Simulation summary

GGA-PBE gives the (100) facet of monoclinic ordered TiGe0.5Si1.5 in C2 (8.4 Å film) (remark: doubtful: it includes the strain energy of another functional's geometry) a surface energy of 1.70 J/m².

r2SCAN+D3(BJ) gives a sheet of In2TeSe in C2/m (1 layer) a hole mass (harmonic mean over directions) of 0.811 m_e.

HSE06@PBE predicts that a two-dimensional (2D) nanosheet of rhombohedral As1 Se3 Sn1 in R-3 (2 layers) has an electron affinity of 4.62 eV.

PBE+D3(BJ) gives vanadium at the Ta position in hexagonal S4 Ta1 W1 in P-6m2 (under +1% of biaxial strain in the (0001) plane, 1 in 4) a substitution energy of 0.57 eV.

HSE06@PBE gives a two-dimensional (2D) nanosheet of rhombohedral S1 Sb2 Se1 Te1 in R3m (1 layer) (remark: doubtful) an ionization potential of 5.70 eV.

r²SCAN predicts that Cd at the Sn position (next to 14 Li) in orthorhombic Li7 Sn2 in Cmmm (1 in 8) has a substitution energy of 1.61 eV.

Experiment gives AlAs (zincblende, F-43m) a bulk modulus of 77 GPa. GGA-PBE predicts that rock salt aluminium arsenide has a bulk modulus of 81 GPa.

LDA gives a two-dimensional (2D) nanosheet of rhombohedral Re1 S1 Te1 in R3m (1 layer) a density of states within about 0.2 eV of the Fermi level of 0.747 states/eV per atom.

r²SCAN predicts that Hg at the In position (next to 3 As and 1 P) in rhombohedral ordered In0.5Ga0.5P0.25As0.75 in R3m (1 in 8) has a lattice constant a of 4.109 Å, a lattice constant c of 40.79 Å, a mean distance from the doped site to its 4 nearest neighbours of 2.579 Å and a change in volume per atom of -0.358 %.

HSE03 gives the (100) facet of tetragonal La2 N4 O3 Si3 in P-42_1m (3.9 Å film) a theoretical band gap of 3.46 eV.

In the lab, ThSiO4 (I41/amd) shows a volume of 13.39 Å³/atom (diffraction). r2SCAN+D3(BJ) predicts that alpha-thorium(IV) silicate has a volume of 13.4 Å³ per atom.

LDA gives VSn2MoO8 in Imm2 a density of states within about 0.4 eV of the Fermi level of 0.412 states/eV per atom, a spin polarisation near the Fermi level of 47.74 %, a largest spin moment on one atom of 1.303 μB and an energy of mixing from V3MoO8 and Sn3MoO8 in the Immm structure of 42.01 meV/atom.